DFT results

Task: estimate the DFT-r2SCAN result for HfZrNbS<sub>6</sub> (P3m1) (remark: doubtful: it includes the strain energy of another functional's geometry).
Answer: E<sub>form</sub> -1.55 eV per atom

Q: What does DFT-r2SCAN give for CaTiO<sub>3</sub> (Pm-3m) (on the lattice of CaSnO3) (remark: doubtful)?
A: The harmonic average of the effective mass of holes over crystal directions is 1.299 m₀.

Task: estimate the DFT-PBEsol result for delta-WN (+1% biaxial strain in the (0001) plane).
Answer: volume per atom 10.2 Å³ per atom
As measured, unstrained WN (P-6m2) has a volume of 10.23 Å³/atom (diffraction).

Task: estimate the PW91 result for O3-type NaCrS<sub>2</sub>.
Answer: total magnetic moment per atom 0.75 μB per atom

Q: What does PBE+D3(BJ) give for NbW<sub>3</sub>S<sub>8</sub> (Pmm2) (-2.4% uniaxial strain along [001])?
A: The cell length a is 3.209 Å, the b is 12.01 Å, the c-axis lattice parameter is 5.400 Å, the theoretical density is 7.189 g/cm³, the ⟨d<sub>NN</sub>⟩ is 2.400 Å and the smallest first-neighbour distance of sulfur is 2.390 Å.

Q: What does r²SCAN+D3(BJ) give for TaSnS<sub>4</sub> (P2/m) (remark: doubtful: it includes the strain energy of another functional's geometry)?
A: The E<sub>form</sub> is -0.88 eV per atom.

Q: What does SevenNet-l3i5+D3(BJ) (machine-learned potential) give for Y<sub>3</sub>Ga<sub>2</sub>AlN<sub>6</sub> (Cm)?
A: The lowest Γ-point phonon frequency excluding acoustic modes (imaginary reported as negative) is 85.28 1/cm.

Q: What does PET-MAD-S 1.6 (machine-learned potential) give for alpha-quartz SiO<sub>2</sub> (P3<sub>2</sub>21) (-3% biaxial strain in the (0001) plane) (remark: without LO-TO splitting)?
A: The highest phonon wavenumber at q = 0 (without LO–TO splitting) is 1117 1/cm.
As measured, unstrained SiO2 (P3221) has a highest zone-centre phonon of 1157 cm⁻¹ (1.5 K, infrared reflectivity fit).

Task: estimate the DFT (LDA) result for rutile SnO<sub>2</sub> (-1.5% uniaxial strain along [001]).
Answer: harmonic average of the effective mass of holes over crystal directions 1.375 m₀, energy relative to the unstrained structure 2.570 meV atom⁻¹ and uniaxial normal stress (compression negative) -4.613 GPa

Q: What does MACE-MPA-0 (machine-learned potential) give for Co<sub>2</sub>Ni<sub>2</sub>Cu<sub>4</sub>Al<sub>7</sub> (P3m1)?
A: The volume per atom is 14.1 Å³ per atom.

Q: What does DFT-PBEsol give for MgZr<sub>2</sub>O<sub>5</sub> (Cmcm) (+0.75% biaxial strain in the (001) plane)?
A: The volume per atom is 13.5 Å³ per atom.

Q: What does DFT-PBE give for Ba<sub>3</sub>SrCo<sub>4</sub>O<sub>12</sub> (Pm) (spins ferromagnetic)?
A: The total magnetic moment per atom is 0.20 μB per atom.

Q: What does DFT-r2SCAN give for a free-standing 2D crystal of FeI<sub>2</sub> (+2.4% biaxial strain in its plane)?
A: The E<sub>vac</sub> − E<sub>F</sub> is 5.14 eV.

Q: What does B3LYP give for HfTiZr<sub>2</sub>O<sub>8</sub> (I-42m) (+2.25% biaxial strain in the (001) plane, other dimensions held)?
A: The computed band gap is 5.24 eV.

Task: estimate the DFT-PBEsol result for Mg<sub>4</sub>Cd<sub>4</sub>S<sub>5</sub>Se<sub>3</sub> (R3m) (on the lattice of Mg4Zn4S5Se3).
Answer: computed minimum direct band gap 1.138 eV

Q: What does PBE+D3(BJ) give for SbVP<sub>2</sub>Cl<sub>2</sub> (P-6m2)?
A: The volume per atom is 21.7 Å³ per atom.